rock-salt CaS [Fm-3m]
functional: r2SCAN0
computed E<sub>g</sub> (direct): 5.32 eV
experiment: smallest direct gap 5.3 eV

Sr<sub>4</sub>V<sub>2</sub>O<sub>21</sub>Se<sub>6</sub> [#43]
functional: DFT-PBEsol
computed E<sub>g</sub> (direct): 2.70 eV
experiment: band gap 2.66 eV (powder, UV-vis diffuse reflectance)

Bi2WO6 [Pca21]
functional: rev-vdW-DF2
computed E<sub>g</sub> (direct): 2.10 eV

wurtz-stannite copper zinc silicon sulfide, single point on the r2SCAN geometry
functional: PBE0
computed E<sub>g</sub> (direct): 3.37 eV
experiment: smallest direct gap 3.32 eV (wurtz-stannite, 300 K)

ZrTe<sub>3</sub>O<sub>8</sub> [#206]
functional: r2SCAN0
computed E<sub>g</sub> (direct): 6.26 eV

CaCl2-type calcium bromide [#58]
functional: HSEsol
computed E<sub>g</sub> (direct): 5.84 eV

tetragonal lanthanum oxychloride [#129], single point on the r2SCAN geometry
functional: DD-RSH-CAM with spin-orbit coupling
computed E<sub>g</sub> (direct): 6.93 eV

MgAl2O4 spinel [Fd-3m], on the r2SCAN structure
functional: G₀W₀@HSE06
computed E<sub>g</sub> (direct): 9.13 eV